{"compound": "Cd2SiO4", "space_group": "Pbam, orthorhombic", "system": "(010) surface, 14.6 Å film", "method": "GGA-PBE", "ionization potential [eV]": 5.17}
{"compound": "RbMnBr3", "space_group": "P63/mmc", "method": "GGA-PBE", "volume [Å³ per atom]": 33.1, "lab value": "volume 31.55 Å³/atom (diffraction)"}
{"compound": "HfWTe8", "space_group": "P422", "method": "GGA-PBEsol", "energy of formation [eV per atom]": -0.27}
{"compound": "ZrSiC2", "space_group": "P3m1, trigonal", "system": "Hf_Zr defect (site 1 of 2), 1 in 8", "method": "PET-MAD-S 1.6 (machine-learned potential)", "substitution energy [eV]": -0.23}
{"compound": "CdHgZn2SeS3", "space_group": "Pm", "method": "GGA-PBEsol", "energy of formation [eV per atom]": -0.55}
{"compound": "CaF2-type PtAl2", "system": "(111) surface, 10.2 Å film", "method": "RPBE", "remark": "doubtful: it includes the strain energy of another functional's geometry", "surface energy [J/m²]": 1.07}
{"compound": "orthorhombic tridymite (SiO2)", "space_group": "C222_1, orthorhombic", "method": "revPBE+D3(BJ)", "volume [Å³ per atom]": 12.9, "lab value": "volume 15.08 Å³/atom (diffraction)"}
{"compound": "SnSi5C6", "space_group": "P3m1, trigonal", "system": "P_Si defect (site 5 of 5), 1 in 15", "method": "RPBE", "remark": "doubtful", "net spin moment of the cell [μB]": 0.241, "largest spin moment on one atom [μB]": 0.034}
{"compound": "BiSbSeTe2", "space_group": "R3m", "method": "PET-MAD-S 1.6+D3(BJ) (machine-learned potential)", "energy of formation [eV per atom]": -0.29}
{"compound": "La2BiAlO6", "space_group": "R-3, rhombohedral", "method": "SevenNet-0 (machine-learned potential)", "elastic Debye temperature [K]": 296.5}
{"compound": "β-Sn3N4", "space_group": "P63/m", "system": "(0001) surface, 6.9 Å film", "method": "DFT-LDA", "calculated band gap [eV]": 0.20, "lab value": "bulk Sn3N4 (Fd-3m): band gap 1.6 eV (powder, soft X-ray absorption and emission spectroscopy)"}
{"compound": "WTi5C6", "space_group": "C2/m, monoclinic", "system": "(100) surface, 6.4 Å film", "method": "GGA-PBE", "remark": "doubtful", "density of states within about 0.2 eV of the Fermi level [states/eV per atom]": 0.330}
{"compound": "Ti6GaPb", "space_group": "P-6m2", "system": "neutral Ga-on-Ti antisite (site 1 of 2), 24-atom cell", "method": "GGA-PBE", "mean outward shift of the defect site's first shell of neighbours [Å]": -0.013, "largest shift of a host atom [Å]": 0.141}
{"compound": "Ga2AsCl", "space_group": "Pmn21", "system": "(010) surface, 8.4 Å film", "method": "r2SCAN+D3(BJ)", "remark": "doubtful: it includes the strain energy of another functional's geometry", "surface energy [J/m²]": 0.77}
{"compound": "W3Mo", "space_group": "Cmmm", "system": "Zr substituting for W (site 4 of 4), 4.17% Zr", "method": "GGA-PBEsol", "lattice constant a [Å]": 3.157, "lattice constant b [Å]": 4.468, "lattice constant c [Å]": 17.85, "mean distance from the doped site to its 8 nearest neighbours [Å]": 2.755, "change in volume per atom [%]": 0.673}
{"compound": "Sr4H3F5", "space_group": "P-43m, cubic", "method": "r²SCAN", "mean electron mass [electron masses]": 2.34}
{"compound": "BaGa2As2", "space_group": "P2_1/c, monoclinic", "method": "PBE0@PBE", "calculated smallest direct gap [eV]": 2.487}
{"compound": "Ga5AlN6", "space_group": "Cm, monoclinic", "system": "Zn_Ga defect (site 3 of 5), 20% Zn", "method": "GGA-PBE", "lattice constant a [Å]": 16.68, "lattice constant b [Å]": 3.194, "lattice constant c [Å]": 5.254, "mean distance from the doped site to its 4 nearest neighbours [Å]": 2.026, "change in volume per atom [%]": 0.812}
{"compound": "NiCo2S4", "space_group": "I41/amd", "system": "neutral S-on-Ni antisite, 28-atom cell", "method": "GGA-PBEsol", "mean outward shift of the defect site's first shell of neighbours [Å]": 0.190, "largest shift of a host atom [Å]": 0.227}
{"compound": "ZnSeO4", "space_group": "P2/c, monoclinic", "system": "(001) surface, 4.8 Å film", "method": "GGA-PBE", "remark": "doubtful: the cells may differ in a second way, such as a distortion that only some of them made, so their differences needn't come from the stated change", "mean distance to the nearest neighbour [Å]": 1.725, "distance between the film's outermost nuclei [Å]": 4.256, "shortest distance between two atoms [Å]": 1.670}
{"compound": "alpha-Bi", "system": "(0001) surface, 11.6 Å film", "method": "GGA-PBEsol", "remark": "doubtful", "density of states within about 0.2 eV of the Fermi level [states/eV per atom]": 0.103}
{"compound": "Pt3Ni3Ge2Si", "space_group": "Pm, monoclinic", "method": "GGA-PBEsol", "density of states within about 0.4 eV of the Fermi level [states/eV per atom]": 0.275}
{"compound": "In2GaAlO6", "space_group": "R3, rhombohedral", "system": "Hg_Ga defect, 1 in 4", "method": "GGA-PBEsol", "lattice constant a [Å]": 5.265, "lattice constant c [Å]": 13.80, "mean distance from the doped site to its 6 nearest neighbours [Å]": 2.262, "change in volume per atom [%]": 3.722}
{"compound": "3R-MoSSe", "system": "nanosheet, 1 layer", "method": "PET-OMAD-S+D3(BJ) (machine-learned potential)", "cleavage energy [J/m²]": 0.90}